| Compound | Symmetry | Case | lab value | Theory | Result |
|---|---|---|---|---|---|
| Li4PdSn | Cmcm | (021) facet | - | RPBE | H adsorption energy (RPBE) 0.06 eV; S adsorption energy (RPBE) -1.51 eV; ΔE_H* − ΔE_S* (RPBE) 1.58 eV |
| anatase TiO2 | I41/amd | - | smallest direct gap 3.98 eV (anatase, experiment quoted from earlier work) | evGW0 from r2SCAN | minimum direct band gap (evGW0) 4.46 eV |
| InSnTe | R-3m | - | - | r²SCAN | ΔHf -0.31 eV atom⁻¹ |
| Ca2Au15Sn2 | R-3m | - | - | r²SCAN | ΔHf -0.28 eV atom⁻¹ |
| Sr4Ca11TiO16 | I4/mmm | - | - | r2SCAN0 | ρ 3.96 g/cm^3; energy relative to competing phases 78 meV per atom |
| Cu2WO4 | P-1 | - | - | derived from HSE06, and from the study of doping limits (r2SCAN, against HSE06's band edges) | energy span from the hole-doping limit to the electron-doping limit 1.22 eV |
| BiScSe3 | P21/m | - | - | HSE06 with spin-orbit coupling | theoretical band-gap energy 1.21 eV |
| WZ indium phosphide | - | interstitial iodine | - | the study of a defect (r2SCAN+rVV10, against HSE06's band edges) | mid-gap defect formation energy in the most favourable chemical-potential limit 4.18 eV; midgap interstitial formation energy E_form relative to the elemental phase 3.12 eV |
| ordered Sc0.25In0.75N | Cm | - | - | r2SCAN+rVV10 | magnetization M 0.00 μB/atom |
| Ruddlesden-Popper strontium orthotitanate | I4/mmm | (001) facet | - | r2SCAN+U | H adsorption energy at an anion site 0.54 eV |
| ScZr2Sb | Cmcm | - | - | r²SCAN | modulus of rigidity (G) 42 GPa; modulus of elasticity 108 GPa |
| α-silver antimony sulfide | C2/c | - | - | HSE06 with spin-orbit coupling where it matters, averaged at 300 K, over all directions | direction-averaged hole mass from HSE06 1.17 m₀ |
| Ho2CdGe2 | P4/mbm | (210) facet | - | r²SCAN | surface energy per unit area 1.20 J/m^2 |
| MgZn3Se4 | I-42m | - | - | r²SCAN | magnetization M 0.00 μB/atom |
| Cu2InO4 | C2/m | neutral oxygen vacancy, O-rich | - | r²SCAN | formation energy 0.73 eV |
| Cs3Bi2I6Br3 | P-3m1 | (10-12) facet | - | r2SCAN+rVV10 | surface energy per unit area 0.20 J/m^2 |
| Mg2ScSbO6 | R3 | - | - | r2SCAN+rVV10 | ρ 4.74 g/cm^3; energy relative to competing phases -4 meV per atom; cohesive energy Ec 5.58 eV atom⁻¹ |
| Ta5GeSi2 | I4/mcm | - | - | r²SCAN | formation energy of the most stable exchange antisite pair 0.29 eV |
| Gd2S3-type Sc2O3 | Pnma | - | Sc2O3 (Ia-3): formation enthalpy -455.6 kcal/mol (298 K) | r²SCAN | ΔHf -3.71 eV atom⁻¹ |
| Pr3SiS2 | Immm | (105) facet | - | r2SCAN+rVV10 | work function Φ 2.89 eV |
| ZrIn31Sb32 | P-43m | - | - | r2SCAN+rVV10 | bulk modulus B 46 GPa |
| Ba4BiO6 | R-3c | - | - | r²SCAN | bulk modulus B 77 GPa |
| Ag8Bi7MoF32 | C2/m | - | - | r²SCAN | average sound velocity vm 2.07 km/s; maximum sound velocity over all directions 4.25 km/s; minimum sound velocity over all directions 1.53 km/s; polycrystalline acoustic impedance 26.7 MRayl; κ_min (Cahill, 300 K) 0.65 W/mK |
| Cs3ScSe3 | P21/c | - | - | r²SCAN | ΔHf -1.65 eV atom⁻¹ |
| ScMg11Hg | C2/m | - | - | r²SCAN | ΔHf -0.02 eV atom⁻¹ |
| Ba3Dy4O9 | R32 | - | - | r²SCAN | ρ 7.35 g/cm^3; energy relative to competing phases 21 meV per atom |
| ScFeCo2 | Fm-3m | - | - | r²SCAN | ΔHf -0.19 eV atom⁻¹ |
| CuBeGaSe3 | Cm | - | - | HSE06+D3 | theoretical band-gap energy 1.98 eV |
| Th5GeSe4 | I4/m | - | - | r²SCAN | average volume per atom 26.7 Å³ per atom |
| K(HF)(H2PO4) | P21/c | - | - | r²SCAN | high-frequency dielectric constant ε∞ (r2SCAN) 2.12 |
| NaAsS2 | P21/c | - | - | r²SCAN | splitting between the lowest and next conduction bands at the conduction band minimum 1.68 eV; smallest energy separation to the next band among states near the valence band maximum 0.11 eV; smallest principal effective mass of holes 1.14 m₀; maximum eigenvalue of the hole effective-mass tensor 2.25 m₀; depth of the highest opposite-spin valence state below the valence band maximum 0.00 eV; energy separation to the next band at the valence band maximum 0.38 eV |
| BeZnGe2As4 | I-4 | - | - | HSE | theoretical Eg^dir 1.59 eV; theoretical E_gap with SO coupling 1.19 eV |